Calculated properties

| formula | symmetry | case | method | remark | result | experiment |
|---|---|---|---|---|---|---|
| Hf3ZrRu4Co16 | P-43m | - | PBEsol+DMFT | - | calculated band gap E_g 0.00 eV | - |
| BaSi2 | R-3m | Sr substituting for Ba, 1 in 8 | BLYP | - | DOS near E_F (about ±0.4 eV) 0.302 states/eV per atom | - |
| tetragonal Cs3CdBr5 | No. 140 | Al_Cd, 1 out of 4 | DFT (r2SCAN) | - | total magnetic moment per cell 1 μB; largest atomic spin magnetic moment 0.350 μB | - |
| La2PdN2 | I4/mmm | - | DFT (r2SCAN) | - | average volume per atom 17.9 A^3/atom | - |
| Na5AuBr2Cl2 | C2/m | - | SOGGA | - | formation energy from the elements -1.31 eV per atom | - |
| hexagonal MgCu2 | No. 194 | Mn_Mg, 1 out of 12 | SevenNet-l3i5 (machine-learned potential) | - | substitution energy 0.92 eV | - |
| triclinic Y3Co2Sn3 | No. 2 | Bi_Sn (3-fold site), 1 out of 12 | DFT-LDA | doubtful: it includes the strain energy of another functional's geometry | substitution energy 0.56 eV | - |
| rhombohedral VTe2H | No. 160 | two-dimensional (2D) nanosheet, 1L | HSE06+D3 | - | calculated smallest direct gap 1.931 eV; directionally averaged hole effective mass (harmonic mean) 0.326 m0 | - |
| Ti4Ru5Ga | P4/mmm | (110) surface, 8.6 Å film | DFT (r2SCAN) | - | electron work function 4.57 eV | - |
| monoclinic GdNbO4 | - | - | hybrid DFT (HSE06) | doubtful: the k-points may have missed a band edge, or a crossing of bands | calculated band gap E_g 5.16 eV | band gap = 4.93 eV (monoclinic fergusonite, powder, UV-vis diffuse reflectance) |
| rhombohedral Sc2CoSnO6 | No. 146 | V_O^{×} (site 2 of 2), supercell of 40 atoms | DFT (r2SCAN) | - | total magnetic moment per cell 12 μB; largest atomic spin magnetic moment 2.627 μB | - |
| Sr3TiFe2O9 | P-3m1 | Ru substituting for Fe, 1 in 6 | DFT (r2SCAN) | doubtful | spin polarization near the Fermi level 32.08 % | - |
| LiNbO3-type LiTaO3 | - | - | RS-DDH | - | calculated largest spacing between adjacent energy levels near the Fermi level 5.836 eV; calculated ε(lowest unoccupied) − ε(highest occupied) 5.836 eV | band gap = 4.7 eV |
| orthorhombic Pd6Au3In2Sb (001) | No. 71 | film 19.3 angstroms in thickness | DFT (r2SCAN) | - | DOS near E_F (about ±0.2 eV) 0.439 states/eV per atom | - |
| hexagonal Ag3Al (11-20) | No. 187 | film 4.3 angstroms in thickness | hybrid DFT (HSE06) | doubtful | DOS near E_F (about ±0.2 eV) 0.462 states/eV per atom | - |
| rhombohedral Zr2ZnN | No. 166 | - | DFT (r2SCAN) | - | formation energy from the elements -1.09 eV per atom | - |